First-principles data

1. TiF4 (space group P2_1/c): r²SCAN+rVV10 shifted to the HSE06 gap n∞ 1.64, electronic dielectric constant 2.68, refractive index at 589 nm 1.66, long-wavelength Δn 0.053, birefringence at 589 nm 0.055, νd 46
2. WS2 (space group P-6m2): r²SCAN+rVV10 shifted to the HSE06 gap n∞ 3.24, electronic dielectric constant 10.5, refractive index at 589 nm 3.78, long-wavelength Δn 0.715, birefringence at 589 nm 1.246, photon energy at which the direct absorption coefficient reaches 1 μm⁻¹ 2.27 eV; vs experimental value: WS2 (3R, R3m): electronic permittivity = 6.8 (along c, 77 K, derived from reflectance at 0.83 um, liquid-nitrogen temperature); WS2 (P63/mmc): size of the birefringence = 1.31 (roughly, optically negative, for light of 1,550 nm, by spectroscopic ellipsometry, on exfoliated multilayer flakes); WS2 (layered, uniaxial, P63/mmc): refractive index = 2.44 (at 1550 nm, along c, spectroscopic ellipsometry)
3. SrZnPoO (space group P6_3mc): r²SCAN shifted to the HSE06 gap n∞ 2.54, electronic dielectric constant 6.46, refractive index at 589 nm 2.81, long-wavelength Δn 0.315, birefringence at 589 nm 0.507, photon energy at which the direct absorption coefficient reaches 1 μm⁻¹ 1.66 eV
4. KCuCoCl5 (space group C2/c): r²SCAN+U+rVV10 shifted to the HSE06 gap n∞ 1.86, electronic dielectric constant 3.46, refractive index at 589 nm 2.03, long-wavelength Δn 0.263, birefringence at 589 nm 0.527, photon energy at which the direct absorption coefficient reaches 1 μm⁻¹ 2.28 eV
5. Ba2TeS (space group R-3m): r²SCAN+rVV10 shifted to the HSE06 gap n∞ 2.24, electronic dielectric constant 5.04, refractive index at 589 nm 2.41, long-wavelength Δn 0.012, birefringence at 589 nm 0.003, photon energy at which the direct absorption coefficient reaches 1 μm⁻¹ 2.70 eV
6. S (space group P3121): r²SCAN+rVV10 shifted to the HSE06 gap n∞ 2.32, electronic dielectric constant 5.38, refractive index at 589 nm 2.45, long-wavelength Δn 0.611, birefringence at 589 nm 0.712, νd 12; vs experimental value: S (Fddd): refractive index = 2.038 (native sulphur), size of the birefringence = 0.291 (at 589 nm)
7. KNaCa2Cl6 (space group R3): r²SCAN+rVV10 shifted to the HSE06 gap n∞ 1.62, electronic dielectric constant 2.62, refractive index at 589 nm 1.64, long-wavelength Δn 0.005, birefringence at 589 nm 0.006, νd 47
8. K2CaZr(C2O4)4·8H2O (space group I-4): r²SCAN+rVV10 shifted to the HSE06 gap n∞ 1.57, electronic dielectric constant 2.46, refractive index at 589 nm 1.58, long-wavelength Δn 0.009, birefringence at 589 nm 0.013, νd 49